Calculated properties

According to r²SCAN+rVV10, Al1 K1 S1 Te1 (Pmm2, orthorhombic) (P = 1.5 GPa) has a calculated smallest direct gap of 0.733 eV. At the r2SCAN meta-GGA level, Ca4 Fe9 O17 (C2, monoclinic) shows a largest spin moment on one atom of 4.080 μB. In experiments on unstrained AlN (wurtzite, P63mc), the density is 3.27 g/cm³ (ceramic). At the DFT (PBE) level, B1 AlN (biaxial ε$_{∥}$ = -1%, (001) plane) shows a density of 4.089 g/cm³, a mean distance to the nearest neighbour of 2.014 Å, a shortest distance from N to its first shell of neighbours of 2.014 Å, a longest distance from N to its first shell of neighbours of 2.051 Å and a strain normal to the (001) plane of 0.818 %. According to SevenNet-0 (machine-learned potential), 10H-SiC (P3m1, trigonal) (+1% strain applied along the [0001] axis) has an energy relative to the unstrained cell of 1.263 meV/atom and a uniaxial stress, positive in tension of 3.844 GPa. At the PBE+D3(BJ) level, S6 Se2 Sn1 W3 (Pm, monoclinic) (biaxial ε$_{∥}$ = +1%, (001) plane) shows a lattice constant a of 5.926 Å, a lattice constant b of 3.300 Å, a lattice constant c of 12.08 Å, a density of 7.172 g/cm³, a mean distance to the nearest neighbour of 2.454 Å and a shortest distance from S to its first shell of neighbours of 2.388 Å. According to DFT (PBEsol), a 2D slab of In1 S1 Sc1 Te2 (-1% in-plane biaxial strain) has an energy relative to the unstrained cell of 2.211 meV/atom and a mean in-plane stress, positive in tension of -1.119 N/m. According to PBE+D3(BJ), O4 Pb3 Zn1 (I4mm, tetragonal) has a density of 8.151 g/cm³, a mean distance to the nearest neighbour of 2.139 Å, a lattice constant a of 5.694 Å and a mean distance from the Pb site to its 4 nearest neighbours of 2.347 Å. According to DFT (PBEsol), HgZn2S2Se (P3m1) has a bulk modulus of 67 GPa. At the DFT (PBEsol) level, Co3 Fe1 Si4 (R3, rhombohedral) shows a density of states within about 0.2 eV of the Fermi level of 0.634 states/eV per atom, a spin polarisation near the Fermi level of -44.44 % and a largest spin moment on one atom of 0.371 μB. At the DFT (PBEsol) level, Ag1 Li3 Ni3 O8 (R$\bar{3}$m, rhombohedral) shows a volume of 9.3 Å³ per atom. Experimentally, MoSe2 (P63/mmc) has a hole mass of 0.6 m_e (monolayer, 80 K, micro-ARPES). According to rev-vdW-DF2, 3R-MoSe2 (R3m) has a hole mass (harmonic mean over directions) of 0.980 m_e. According to mBJ, Ge1 N4 Si2 (P2$_{1}$/m, monoclinic) (biaxial ε$_{∥}$ = -1.6%, (001) plane) has a calculated band gap of 4.96 eV. At the r2SCAN meta-GGA level, ScYN2 (P4/mmm) shows an elastic constant C13 of 95.13 GPa, an elastic constant C33 of 372.2 GPa and an elastic constant C44 of 148.6 GPa. According to DFT (PBE), Rh1 Ti1 (Pm$\bar{3}$m, cubic) (fixed TiCo cell) has a mean distance to the nearest neighbour of 2.571 Å and a mean distance from the Rh site to its 8 nearest neighbours of 2.571 Å. According to SCAN, Ba2RuTaO6 (P4/mmm) (+2% biaxial strain in the (001) plane) has a net moment of 0.00 μB per atom. When Na3 Sb1 (hexagonal, P63/mmc) is measured, the band gap is 1.1 eV (n-type photocathode). At the r2SCAN meta-GGA level, Na3 Sb1 (Pmm2, orthorhombic) (P = 1 GPa) shows a calculated band gap of 0.00 eV. According to LAK, ordered Mg$_{0.5}$Zn$_{0.5}$S$_{0.75}$Se$_{0.25}$ (P3m1, trigonal) (remark: doubtful: the cell isn't fully relaxed) has a hole mass (harmonic mean over directions) of 0.508 m_e. In experiments on Al1 Ga1 O3 (alloy, R-3c), the band gap is 6.45 eV (film, XPS energy-loss onset). According to PBE0@PBE, Al1 Ga1 O3 (R3c, rhombohedral) (+1.6% strain applied along the [0001] axis) has a calculated band gap of 6.33 eV. In the lab, BN (hexagonal (layered), P63/mmc) shows a smallest direct gap of 6.42 eV (film, 300 K, photocurrent excitation spectroscopy). According to non-SCC DFTB+LJ (tight binding), h-BN (+0.8% strain applied along the [11$\bar{2}$0] axis) has a calculated smallest direct gap of 3.393 eV. At the LDA (VWN) level, NbPBr (P3m1) (on the lattice of NbAsBr) shows a calculated band gap of 0.00 eV. At the DFT (PBEsol) level, 2H-CuInO$_{2}$ (biaxial ε$_{∥}$ = +0.8%, (11$\bar{2}$0) plane) (remark: doubtful: the gap is so narrow that the bands may be inverted) shows a mean electron mass of 0.48 electron masses. According to BLYP, CdSiMoO6 (P312) (remark: doubtful) has a hole mass (harmonic mean over directions) of 1.686 m_e. According to DFT-LDA, Ni1 Pd1 Te4 (P2/m, monoclinic) (remark: doubtful: it includes the strain energy of another functional's geometry) has an energy of formation of -0.27 eV per atom. According to r2SCAN meta-GGA, Hf1 O4 W1 (C2/m, monoclinic) has a density of states within about 0.4 eV of the Fermi level of 0.307 states/eV per atom.